DFT results

PtNi(11-20) (space group P-6m2, No. 187), slab thickness = 6.7 Å | DFT-r2SCAN | electronic DOS in a window of about ±0.2 eV centered on the Fermi energy 0.668 states/eV per atom | electron spin polarization in an energy window around EF -44.62 % | largest local spin magnetic moment μ_spin 0.996 μB
ordered In0.2Ga0.8As(100) (space group Imm2, No. 44), slab thickness = 4.1 Å | HSEsol | theoretical VBM–CBM gap 2.21 eV [observed: In0.2Ga0.8As (alloy, F-43m): band gap 1.13 eV (film, 300 K, direct; epitaxial single crystal on (100) GaAs, n = 1e17-1e18 cm-3, electroreflectance)]
Heusler MnRh2Sn (space group Fm-3m), (110) surface, 8.8 Å film | DFT-PBEsol | theoretical VBM–CBM gap 0.00 eV
In2GaAlSb4 (space group P-4m2) | DFT-PBEsol | a 4.477 Å | length of lattice vector c 12.64 Å
SnTiS4(110) (space group Imma, No. 74), slab thickness = 12.5 Å | DFT-HSE06 | electron affinity χ 5.31 eV
cubic CdS(110) (space group F-43m, No. 216), slab thickness = 8.2 Å | PET-OMat-S (machine-learned potential) | surface energy γ 0.34 J/m2
Si6SnGe5 (space group P31m) | DFT-PBE (remark: doubtful: the gap is so narrow that the bands may be inverted) | hole effective mass (harmonic mean over directions) 0.158 m_0
GaInCdSe4 (space group I-4, No. 82), Pb at the Ga position (Pb_Ga), 1 in every 5 substituted | DFT (LDA) (remark: doubtful: the moment doesn't fit the electron count, so bands are partly filled on this k-mesh) | net spin magnetisation per cell 0.750 μB | largest local spin magnetic moment μ_spin 0.154 μB
AlP, thin film exposing the (110) face, ca. 10 Å thick, outermost phosphorus exchanged for nitrogen | DFT-PBEsol | average nearest-neighbor distance 2.111 Å | vertical distance between the top and bottom atoms 6.539 Å | first-neighbor distance from a substitutional site to the film's host atoms 1.871 Å
Ge3SSeTe(11-20) (space group P3m1, No. 156), slab thickness = 9.9 Å | PBE0@PBE | electron affinity χ 3.65 eV
ordered Zr0.5Ti0.5S2 (space group P-3m1, No. 164), neutral missing S atom (v_S) (next to 3 Zr), relative to the pure elements, supercell of 24 atoms | PBE+rVV10L (remark: doubtful: it includes the strain energy of another functional's geometry) | defect formation energy 3.24 eV
MoHfO5(100) (space group Pmn21, No. 31), slab thickness = 7.7 Å | DFT-PBEsol | ionization potential 7.06 eV
LiYGa4 (space group P-6m2) | SevenNet-0 (machine-learned potential) | E_form -0.49 eV atom⁻¹
Sn3Se4S2 (space group P-1, No. 2), ultrathin sheet, 2-layer slab | PBE+D3(BJ) (remark: doubtful) | hole effective mass (harmonic mean over directions) 0.401 m_0
Al2GaInN4 (space group P-42m, No. 111) | DFT-r2SCAN | a 4.557 Å | length of lattice vector c 4.554 Å
WZ GaAs(10-10), slab thickness = 10.4 Å | DFT (LDA) (remark: doubtful: it includes the strain energy of another functional's geometry) | surface energy γ 0.69 J/m2 [observed: GaAs (F-43m): surface energy 0.76 J/m² ((110) face, fracture surface energy)]
Sc2O3(11-20) (space group R-3, No. 148), slab thickness = 10.7 Å | rigid-ion Morse (force field) | surface energy γ 1.62 J/m2
rutile MgF2(001), slab thickness = 6.2 Å | PBE0@PBE | theoretical VBM–CBM gap 9.14 eV [observed: bulk MgF2 (P42/mnm): band gap 12.4 eV (reflectance)]
ordered GeS0.2Te0.8 (space group Cm, No. 8) | DFT-PBE | E_form -0.11 eV atom⁻¹
VTi3O8 (space group P1, No. 1), neutral native vanadium interstitial, 36 atoms/cell | DFT-PBEsol (remark: doubtful) | largest local spin magnetic moment μ_spin 1.621 μB
AlIn5N6 (space group P3m1, No. 156), Si at the N position (Si_N) (site 1 of 6), 1 in every 18 substituted | DFT-PBE | ΔE_sub 2.95 eV
GeWO5 (space group Pmma, No. 51) | DFT-PBEsol | volume 12.1 Å³/atom
ordered Ga0.6Al0.4P (space group Cm, No. 8), neutral missing Al atom (v_Al) (site 2 of 2), relative to the pure elements, supercell of 30 atoms | PET-OMat-S (machine-learned potential) | defect formation energy 4.83 eV
VNb5As2 (space group P-4m2, No. 115) | DFT-r2SCAN | volume 16.3 Å³/atom
Pt2Mo-type VNi2 (space group Immm), (001) surface, 11.1 Å film | DFT-PBEsol | electronic DOS in a window of about ±0.2 eV centered on the Fermi energy 1.156 states/eV per atom
HfO2(100) (space group P42/nmc, No. 137), slab thickness = 9.0 Å | HSEsol | electron affinity χ 1.62 eV [observed: HfO2 (phase not stated): electron affinity 2.7 eV]
ZnPtZr2 (space group P4mm, No. 99), Al at the Zn position (Al_Zn), 25% Al-doped | DFT-r2SCAN | electronic DOS in a window of about ±0.4 eV centered on the Fermi energy 0.543 states/eV per atom
Sc3MgC (space group Pm-3m) | vdW-DF-cx | theoretical VBM–CBM gap 0.00 eV
MnNaSb (space group P4/nmm, No. 129) | DFT-PBEsol | a 4.310 Å | length of lattice vector c 7.396 Å [observed: a = 4.478, c = 7.555 Å (neutron powder diffraction)]
MoWSTeSe2 (space group Pm, No. 6) | PBE+D3(BJ) | theoretical VBM–CBM gap 0.74 eV
Mo4Ti3ZrSi8 (space group C2, No. 5), Nb at the Mo position (Nb_Mo) (next to 6 Si and 6 Ti), 1 in every 8 substituted | DFT-PBEsol | electronic DOS in a window of about ±0.4 eV centered on the Fermi energy 0.596 states/eV per atom
HfAl2O5 (space group Cmcm, No. 63) | DFT-r2SCAN | E_form -3.49 eV atom⁻¹